Rb$_{2}$SeBr$_{4}$ (No. 139) was studied in r²SCAN+rVV10 shifted to the HSE06 gap, where its refractive index at 589 nm (E ⊥ c) equals 2.26 and its n (E ∥ c, λ = 589 nm) equals 1.64.
The 155Gd Mössbauer resonance in Gd$_{3}$Ni$_{6}$Si$_{2}$ (No. 229) was studied in DFT (r2SCAN), where its Gd IS (vs. SmPd$_{3}$ source) equals 0.18 mm/s, its Gd quadrupole interaction eQV_zz equals 7.20 mm/s, its principal component of the electric field gradient at the gadolinium site equals 16.3 ×10²¹ V/m² and its Gd-site field-gradient asymmetry parameter equals 0.01.
Within DFT (r2SCAN), Ni7Pd5 (C2/m) is found to have a bulk modulus B of 185 GPa.
SrRhTeO$_{6}$ (No. 149) was studied in DFT (r2SCAN), where its principal component of the electric field gradient at the tellurium site equals 9.11 ×10²¹ V/m², its Te-site field-gradient asymmetry parameter equals 0.17, its principal component of the electric field gradient at the oxygen site equals -11.5 ×10²¹ V/m², its O-site field-gradient asymmetry parameter equals 0.74, its unsigned quadrupole coupling constant (QCC) of O equals 7.13 MHz and its max. NQR freq. (O) equals 1.97 MHz.
Sc$_{4}$ZnGa (No. 12) was studied in DFT (r2SCAN), where its DOS(E$_{F}$) equals 0.51 per eV per atom.
K$_{2}$UO$_{2}$I$_{4}$ (No. 12) was studied in r²SCAN shifted to the HSE06 gap + spin-orbit coupling, where its zero-frequency electronic refractive index equals 1.93, its high-frequency dielectric constant ε$_{∞}$ equals 3.72, its n at 589 nm equals 2.08, its long-wavelength Δn equals 0.198, its optical anisotropy Δn (589 nm) equals 0.374 and its direct-transition absorption onset at α = 1 × 10⁴ cm⁻¹ equals 2.32 eV.
Ag$_{2}$Au$_{9}$In (No. 123) was studied in DFT (r2SCAN), where its C11 equals 152 GPa, its C12 equals 127 GPa, its C13 equals 129 GPa, its C33 equals 150 GPa, its C44 equals 23.6 GPa and its C66 equals 22.9 GPa.
MgAg$_{4}$Ga (No. 123) was studied in DFT (r2SCAN), where its C11 equals 112 GPa, its C12 equals 58.7 GPa, its C13 equals 84.2 GPa, its C33 equals 86.8 GPa, its C44 equals 38.7 GPa and its C66 equals 29.9 GPa.
Within DFT (r2SCAN), AgIrO4 (P-1) is found to have a theoretical electronic band gap E$_{g}$ with SOC included of 0.00 eV.
Within r²SCAN+rVV10, KRhBr$_{4}$ (No. 15) is found to have an effective mass m$_{n}$* for electrons 5° away from the a axis of 1.4 mₑ, an electron effective mass m$_{e}$* at 5° from the (001) normal of 10 mₑ and an electron m* (∥ b) of 12 mₑ.
Sr3Hf2ZrAs6 (C2/m) was studied in DFT (r2SCAN), where its unsigned quadrupole coupling constant (QCC) of Zr equals 6.89 MHz and its max. NQR freq. (Zr) equals 2.07 MHz.
Within DFT (r2SCAN), RbAs4F13 (I-4) is found to have a shortest As–F bond length of 1.75 angstrom and a shortest Rb–F bond length of 2.84 angstrom.
Within DFT (r2SCAN), CuZnF$_{4}$ (No. 15) is found to have a conduction-band effective mass along c of 12 mₑ and an electron m* (∥ b) of 45 mₑ.
In experiments on MgZr(PO4)2·4H2O (P-1), the volume is 9.85 Å³/atom (diffraction). Within DFT (r2SCAN), MgZr(PO$_{4}$)$_{2}$·4H$_{2}$O (No. 2) is found to have an average volume per atom of 10 Å^3/atom.
Within DFT (r2SCAN), Ca3Pd4Sn2 (C2/m) is found to have a modulus of rigidity (G) of 25.7 GPa, an elastic modulus (E) of 68.4 GPa, a Poisson ratio (ν) of 0.33, a ρ of 6.38 g cm⁻³, a bulk modulus B of 64.3 GPa and a Ranganathan–Ostoja-Starzewski anisotropy index of 0.76.
Within DFT (r2SCAN), AgBi$_{2}$TeO$_{8}$ (No. 12) is found to have a shortest Te–O bond length of 1.90 angstrom, a shortest Ag–O bond length of 2.03 angstrom and a shortest Bi–O bond length of 2.17 angstrom.
RaSrAs$_{6}$ (No. 8) was studied in r²SCAN+rVV10, where its arsenic 4s occupation number per atom equals 1.7, its band center ε_4s − E$_{F}$ of occupied As states equals -11.29 eV, its arsenic 4p occupation number per atom equals 3.7 and its band center ε_4p − E$_{F}$ of occupied As states equals -3.50 eV.
V$_{6}$FeRu (No. 200) was studied in DFT (r2SCAN), where its bulk modulus B equals 207 GPa.
Within r²SCAN+U+rVV10, Tl$_{2}$AgMnCl$_{6}$ (No. 87) is found to have a plasma frequency of 1.85 eV, a r.m.s. Fermi speed of 5.08 ×10⁵ m/s, a bulk resistivity × electron mean free path of 79.0 ×10⁻¹⁶ Ω m², an ω$_{p}$,min of 1.77 eV, a largest principal plasma frequency of 1.88 eV and a resistivity scaling figure of merit ρλ for the best axis of 75.8 ×10⁻¹⁶ Ω m².
Within DFT (r2SCAN), MoAlGe (No. 153) is found to have an unsigned quadrupole coupling constant (QCC) of Al of 8.34 MHz, a max. NQR freq. (Al) of 2.47 MHz, a principal component of the electric field gradient at the germanium site of -5.61 ×10²¹ V/m², a Ge-site field-gradient asymmetry parameter of 0.04, an unsigned quadrupole coupling constant (QCC) of Ge of 26.6 MHz and a max. NQR freq. (Ge) of 4.43 MHz.
Mg$_{2}$OsH$_{4}$ (No. 63) was studied in DFT (r2SCAN), where its electron effective mass for density of states calculations equals 1.4 mₑ, its electron effective density of states (Nc) at room temperature equals 4.3e+19 per cm³, its ΔE to next CB equals 0.00 eV, its hole effective mass m$_{p}$* equals 0.56 mₑ, its hole DOS mass m$_{dh}$ equals 0.70 mₑ and its N$_{V}$ (300 K) equals 1.5e+19 per cm³.
Within DFT (r2SCAN), Fe$_{4}$NiIr$_{7}$ (No. 164) is found to have a DOS(E$_{F}$) of 0.91 per eV per atom.
brownmillerite-type Ca$_{2}$MnAlO$_{5}$ was studied in r²SCAN+U, where its K/G equals 2.11, its longitudinal acoustic velocity equals 7.77 km/s, its transverse speed of sound equals 4.19 km/s, its mean acoustic wave velocity equals 4.68 km/s, its Debye temperature (Θ$_{D}$) equals 609 K and its minimum lattice thermal conductivity κ$_{min}$ equals 1.7 W m⁻¹ K⁻¹.
Within hybrid DFT (HSE06), BaYCuS3 (P21/m) is found to have a theoretical E$_{g}$ (direct) of 1.70 eV and a theoretical electronic band gap E$_{g}$ with SOC included of 1.69 eV.